First-principles data

hybrid DFT (HSE06) predicts that strontium bismuth oxide (SrBiO3) (#167) has a calculated Eg^SOC of 0.00 eV.
DFT (r2SCAN) predicts that the Hf-Mn-Pd compound Hf2MnPd (#123) has a calculated Eg^SOC of 0.00 eV.
DFT (r2SCAN) predicts that magnesium iridium phosphide (Mg2Ir3P) (#166) has a calculated Eg^SOC of 0.00 eV.
DFT (r2SCAN) predicts that gallium osmium oxide (Ga2OsO6) (#136) has a calculated Eg^SOC of 0.00 eV.
DFT (r2SCAN) predicts that LaAuAl3 (I4mm) has a calculated Eg^SOC of 0.00 eV. Experiment gives LaAuAl3 (I4mm) a band gap of 0 eV (a metal, no gap).
DFT (r2SCAN) gives the Mg-Ti-Ag-Au compound MgTiAgAu (#216) a calculated Eg^SOC of 0.00 eV.
r2SCAN+rVV10 gives silver bismuth tin selenide (Ag3Bi3SnSe8) (#166) a calculated Eg^SOC of 0.00 eV.
DFT (r2SCAN) predicts that MgTaNi14 (P4/mmm) has a calculated Eg^SOC of 0.00 eV.
DFT (r2SCAN) predicts that the Ba-Ir-In-Sn compound Ba2Ir2In3Sn (#8) has a calculated Eg^SOC of 0.00 eV.
DFT (r2SCAN) gives GdCmS3 (#62) a calculated Eg^SOC of 1.03 eV.
DFT (r2SCAN) predicts that the Ba-Ga-Sn compound Ba5Ga5Sn (#187) has a calculated Eg^SOC of 0.00 eV.
DFT (r2SCAN) predicts that YbSiO3 (Pm-3m) has a calculated Eg^SOC of 0.00 eV.